Simulation summary

[DFT (r2SCAN)] triclinic manganese chromium selenide MnCr2Se4 [P-1] (remark: doubtful): electron effective mass m* = 0.74 m_e
[DFT (PBEsol)] monoclinic magnesium zinc mercury oxide MgZn3Hg2O6 [Pm] (remark: doubtful): static dielectric constant κ = 17.6
[DFT (r2SCAN)] tetragonal Hg8SeTe7 [P-4m2]: calculated E_gap = 0.00 eV
[DFT (PBEsol)] Cu2CaGeTe4 [I-42m], -2.4% biaxial strain in the (100) plane, other dimensions held: strain energy = 10.44 meV per atom, ⟨σ_∥⟩ (tension positive) = -2.463 GPa
[DFT (PBEsol)] monoclinic iron cobalt tin silicide FeCoSn2Si2 [C2]: D(E) averaged from about 0.4 eV below to about 0.4 eV above E_F = 0.715 states/eV per atom, polycrystalline shear modulus in the Voigt-Reuss-Hill approximation = 81.77 GPa, VRH Young's modulus = 207.6 GPa, max. Γ phonon freq. (computed cell) = 313.8 cm⁻¹, ν_VRH = 0.269, polycrystalline longitudinal sound velocity = 5.833 km s⁻¹
[SevenNet-0 (machine-learned potential)] orthorhombic vanadium nickel silicide V2NiSi2 [Immm]: polycrystalline shear modulus in the Voigt-Reuss-Hill approximation = 71.76 GPa, VRH Young's modulus = 190.8 GPa, ν_VRH = 0.330, polycrystalline longitudinal sound velocity = 7.060 km s⁻¹, polycrystalline shear wave velocity = 3.558 km s⁻¹, θ_D from the mean sound velocity = 509.1 K
[optB86b-vdW] IrPtGe [F-43m]: lowest zone-centre optic mode frequency (negative when imaginary) = 161.8 cm⁻¹
[hybrid DFT (HSE06)] trigonal CdIr2Sn2 intermetallic [P-3m1]: D(E) averaged from about 0.2 eV below to about 0.2 eV above E_F = 0.310 states/eV per atom, polycrystalline shear modulus in the Voigt-Reuss-Hill approximation = 56.44 GPa, VRH Young's modulus = 150.6 GPa, elastic constant C11 = 213.6 GPa, elastic constant C12 = 111.9 GPa, elastic constant C13 = 115.3 GPa
[hybrid DFT (HSE06)] tetragonal manganese silver gold sulfide MnAg2AuS4 [I-42m] (remark: without LO-TO splitting): highest optical phonon frequency at Γ = 327 cm⁻¹
[r2SCAN+D3(BJ)] 1T-ZrTe2 [P-3m1], +4.5% uniaxial strain along [1-100] (remark: without LO-TO splitting): highest optical phonon frequency at Γ = 209 cm⁻¹
[DFT (PBEsol)] Ti2NbMoN2 [Imm2] (remark: without LO-TO splitting): highest optical phonon frequency at Γ = 675 cm⁻¹
[HSE06+BSE] trigonal Mg4SiGeO8 [P3m1]: binding energy of the lowest zero-momentum exciton = 0.801 eV, index of refraction n at a wavelength of 589 nm accounting for electron-hole attraction = 1.767
[DFT (r2SCAN)] monoclinic Cu2B2SSe3 [C2]: atomic volume = 16.1 Å³/atom
[rMS-RPBEl] orthorhombic ScTiPt2 intermetallic [Pmma]: D(E) averaged from about 0.2 eV below to about 0.2 eV above E_F = 0.710 states/eV per atom
[M06-2X] trigonal Zr2N2S [P-3m1], -2.4% uniaxial strain along [0001]: calculated smallest direct gap = 5.162 eV
[BEEF-vdW] cubic cesium cadmium tin bromide Cs2CdSnBr6 [Fm-3m]: bulk modulus K = 21 GPa
[HISS] NiAs-type TiSe, -1% biaxial strain in the (11-20) plane: atomic volume = 16.5 Å³/atom [experimental value: unstrained TiSe (P63/mmc): volume 17.06 Å³/atom (diffraction)]
[DFT (PBEsol)] monoclinic AlB3SbAs3 [Cm]: E_f = 0.18 eV atom⁻¹
[PET-OMAD-S (machine-learned potential)] orthorhombic lanthanum aluminum silicide La2AlSi2 [Immm]: bulk modulus K = 68 GPa
[DFT (r2SCAN)] tetragonal Al2AsSb [P-4m2], -1.5% uniaxial strain along [110], other dimensions held: strain energy = 1.845 meV per atom, longitudinal stress in uniaxial tension (+) or compression (−) = -1.514 GPa
[hybrid DFT (HSE06)] monoclinic PbCd2Se2S [Cm]: calculated E_gap = 2.35 eV
[DFT (PBEsol)] triclinic HgIn2SeTe3 [P1] (remark: without LO-TO splitting): highest optical phonon frequency at Γ = 192 cm⁻¹
[BEEF-vdW] cubic MgTaNi2 intermetallic [Fm-3m] (remark: without LO-TO splitting): highest optical phonon frequency at Γ = 318 cm⁻¹
[r2SCAN+D3(BJ)] trigonal hafnium platinum sulfide HfPt3S8 [P-3m1], +1.5% biaxial strain in the (0001) plane: lowest zone-centre optic mode frequency (negative when imaginary) = 22.05 cm⁻¹